{"formula": "Cs₃H₂F", "sg": "P3̄m1", "xc": "WC", "hole effective mass (harmonic mean over directions) [mₑ]": 1.528}
{"formula": "Sb₄S₅", "sg": "P2₁", "case": "at a pressure of 2 GPa", "xc": "MACE-MPA-0+D3(BJ) (machine-learned potential)", "remark": "doubtful: it relaxed to a cell whose proportions differ from the given one's by over 8%", "lowest q = 0 optical phonon frequency ν_opt (minus sign if imaginary) [cm-1]": 29.58}
{"formula": "RbNa₂H₃", "sg": "Immm", "case": "under uniaxial strain of +1.5% in the [001] direction, other dimensions fixed", "xc": "DFT (PBEsol)", "lowest q = 0 optical phonon frequency ν_opt (minus sign if imaginary) [cm-1]": 72.24}
{"formula": "Au₂AgAl", "sg": "P4/mmm", "xc": "r2SCAN meta-GGA", "bulk resistivity × MFP, basal plane [10⁻¹⁶ Ω m²]": 9.465, "c-axis resistivity–mean free path product [10⁻¹⁶ Ω m²]": 12.77}
{"formula": "MgPb₂SnSe₄", "sg": "C2/m", "xc": "r2SCAN meta-GGA", "hole effective mass (harmonic mean over directions) [mₑ]": 0.208}
{"formula": "Sc₂AlN₃", "sg": "Cmcm", "xc": "HSE06 hybrid DFT", "theoretical smallest direct gap [eV]": 1.704, "hole effective mass (harmonic mean over directions) [mₑ]": 0.385}
{"formula": "SrPtGe₃", "sg": "I4mm", "case": "at a pressure of 5 GPa", "xc": "HSE12", "V/N [A^3/atom]": 19.4}
{"formula": "Rb2ZrClI3Br2", "sg": "Cm", "case": "+1% uniaxial strain along [001]", "xc": "PET-OMat-S (machine-learned potential)", "V/N [A^3/atom]": 42.3}
{"formula": "Ca2LaSc", "sg": "P4mm", "xc": "r2SCAN meta-GGA", "c-axis resistivity–mean free path product [10⁻¹⁶ Ω m²]": 46.09}
{"formula": "Be₄ZnCd₃Se₈", "sg": "P1", "xc": "r2SCAN meta-GGA", "ε(0)": 9.2}
{"formula": "Zn₂InGa₃O₈", "sg": "R3̄m", "xc": "DFT (PBEsol)", "V/N [A^3/atom]": 10.9}
{"formula": "HP3-silicon(IV) sulfide", "case": "-0.8% isotropic strain within the (110) plane", "xc": "PET-OMAD-S+D3(BJ) (machine-learned potential)", "V/N [A^3/atom]": 20.0, "lab value": "unstrained SiS2 (I-42d): volume 21.34 Å³/atom (diffraction)"}